Q: What does r2SCAN+rVV10 give for ZrGe2O6 (No. 162)?
A: The B0 is 240 GPa.

Task: estimate the r2SCAN+rVV10 result for LaLuO2 (lanthanum lutetium oxide) (No. 166).
Answer: density 9.67 g/cm^3, energy above the convex hull of competing phases 35 meV/atom, cohesive energy (E_coh) 6.83 eV/atom and density of states at the Fermi energy 0.16 per eV per atom

Q: What does DFT-r2SCAN give for Sc2NbCrC3 (scandium niobium chromium carbide) (No. 12)?
A: The net spin moment is 0.0 μB/atom.

Task: estimate the DFT-r2SCAN result for Mg2HgTe3 (magnesium mercury telluride) (No. 119).
Answer: B0 38 GPa

Q: What does DFT-r2SCAN give for Cu2ZnSiSe2S2 (No. 7) (elements: metals)?
A: The formation energy E_f of the most favorable swap defect between two different elements is 0.22 eV.

Task: estimate the DFT-r2SCAN result for CsIn5S8 (C2/m).
Answer: density 4.68 g/cm^3, energy above the convex hull of competing phases 1 meV/atom and cohesive energy (E_coh) 3.49 eV/atom

Q: What does DFT-r2SCAN give for the (11-1) facet of Y16Al15RuO48 (yttrium aluminum ruthenium oxide) (No. 2)?
A: The surface formation energy is 1.7 J/m².

Task: estimate the r2SCAN+rVV10 result for CdZn3Se4 (I-42m).
Answer: net spin moment 0.0 μB/atom

Q: What does the study of a defect in HSE06 (with r2SCAN's lattice and size correction) give for Bi on the Mg site in alpha-magnesium orthogermanate?
A: The min(ET − EV, EC − ET) for the deepest defect level in HSE06 is 1.04 eV.

Q: What does DFT-HSE06 give for orthorhombic lanthanum yttrium oxide (No. 62)?
A: The net spin moment is 0.0 μB/atom.

Q: What does HSEsol give for K7Ca8Bi8CuCl48 (No. 1)?
A: The formation enthalpy is -1.8 eV/atom.

Task: estimate the r2SCAN+U result for Ba16ZnSc7Mo8O48 (No. 69).
Answer: average volume per atom 14 A^3/atom

Task: estimate the r2SCAN+rVV10 result for CrO(PO4) (No. 85).
Answer: net spin moment 0.1 μB/atom

Q: What does r2SCAN+rVV10 give for malayaite (CaSnSiO5)?
A: The formation enthalpy is -2.8 eV/atom.

Task: estimate the DFT-r2SCAN result for the (10-10) surface of Y2Si3O9 (P63/mcm).
Answer: adsorption energy (E_ads) of H2O -1.05 eV

Task: estimate the r2SCANh result for In3AsSe3 (No. 160).
Answer: net spin moment 0.0 μB/atom

Q: What does DFT-r2SCAN give for InAlS3 (indium aluminum sulfide) (No. 169)?
A: The B0 is 32 GPa.

Task: estimate the DFT-r2SCAN result for CaBi4O8 (calcium bismuth oxide) (No. 2).
Answer: B0 58 GPa

Q: What does DFT-HSE06 give for Cu2HgSnTe2S2 (No. 42)?
A: The computed bandgap is 0.3 eV.

Task: estimate the DFT-r2SCAN result for the (01-12) facet of Hf4NbN5 (hafnium niobium nitride) (No. 166).
Answer: vacuum work function 2.8 eV

Task: estimate the evGW0 from r2SCAN result for monoclinic strontium aluminate.
Answer: smallest direct gap from eigenvalue self-consistent GW0 7.76 eV
Measurements on it find an optical gap of 6.5 eV (onset of fundamental absorption in VUV spectra).

Q: What does DFT-HSE06 give for SrAl2Te4 (strontium aluminum telluride) (No. 97)?
A: The computed smallest valence-to-conduction band separation at the same k-point is 2.32 eV and the computed band-gap energy (incl. SOC) is 1.93 eV.

Task: estimate the DFT-HSE06 result for InSiSe3 (No. 162).
Answer: computed bandgap 1.7 eV

Task: estimate the r2SCAN+U ΔSCF, scaled to measurement result for Cs2RbYF6 (Fm-3m).
Answer: estimated E_abs (Ce³⁺, lowest 4f→5d) 4.01 eV